Calculated properties

When rhombohedral zinc germanate in #148 is calculated with r²SCAN, the bulk modulus B is 122 GPa. Measurements on it find a bulk modulus of 117.8 GPa (powder, 295 K, synchrotron X-ray diffraction in a diamond anvil cell). When Hg2Cd3TeSe4 in Imm2 is calculated with r2SCAN+rVV10, the D_calc is 6.60 g/cm^3, the decomposition energy (negative if stable) is 41 meV/atom and the cohesive energy (E_coh) is 2.36 eV per atom. We ran r²SCAN on MnNb8Mo3O32 in P1 and found that its E_f is -2.48 eV per atom. We ran optB86b-vdW on triclinic SiAsS in #2 and found that its D_calc is 3.25 g/cm^3 and its decomposition energy (negative if stable) is 58 meV/atom. When orthorhombic CsGdMgS3 in #63 is calculated with PBEsol ΔSCF, scaled to measurement, the estimated lowest 4f→5d absorption energy of Ce³⁺ is 2.92 eV. When triclinic NiAl7Ru8O32 in #2 is calculated with r²SCAN, the D_calc is 5.53 g/cm^3, the decomposition energy (negative if stable) is 17 meV/atom and the cohesive energy (E_coh) is 5.43 eV per atom. When YAP (yttrium orthoaluminate) is calculated with evGW0 from r2SCAN, the Eg^dir (evGW₀) is 8.67 eV. When the (100) surface of tetragonal PbMg3Ga8Sn4N16 in #119 is calculated with r²SCAN, the ionization potential (IP) is 5.24 eV. We ran r²SCAN on cubic Ti6PtZn in #200 and found that its D_calc is 7.11 g/cm^3, its decomposition energy (negative if stable) is 14 meV/atom, its cohesive energy (E_coh) is 4.81 eV per atom and its density of states at the Fermi energy is 1.04 per eV per atom. We ran r2SCAN+U on rhombohedral NiZrO3 in #148 and found that its shear modulus of elasticity is 71 GPa and its Young's modulus of elasticity is 187 GPa. We ran HSE06 on Y3In2Ga3O12 in Ia-3d and found that its theoretical direct band gap is 4.57 eV, its D_calc is 5.99 g/cm^3 and its decomposition energy (negative if stable) is -9 meV/atom. Measurements on Y3In2Ga3O12 (Ia-3d) find a band gap of 4.96 eV (powder, Cr3+-doped phosphor host). We ran r2SCAN+rVV10 on hexagonal ZrRuAs in #189 and found that its net magnetization is 0.00 μ_B/atom.